Simulation summary

compound	space group	system	method	result	experiment
Fe3CoPd2Ni6	P4mm	+0.5% biaxial strain in the (110) plane	PBEsol	D(E) averaged from about 0.4 eV below to about 0.4 eV above E_F 0.849 states/eV per atom; spin polarization near E_F -57.32 %; maximum atom-resolved spin moment 2.985 Bohr magnetons; energy relative to the unstrained structure 0.785 meV atom⁻¹; average of the two in-plane principal stresses (tension taken as positive) 2.186 GPa	-
orthorhombic Pb2HgTe3	Immm, orthorhombic	-	r2SCAN	D(E) averaged from about 0.2 eV below to about 0.2 eV above E_F 0.279 states/eV per atom	-
M'-type yttrium tantalate	-	-	PBEsol	theoretical minimum direct energy gap 4.447 eV	YTaO4 (C2/c): optical gap 5.0 eV (single crystal, absorption edge from Tauc plots of polarized transmittance)
HfVAl2N2	Amm2	-	HSE06	V/N 12 A^3/atom	-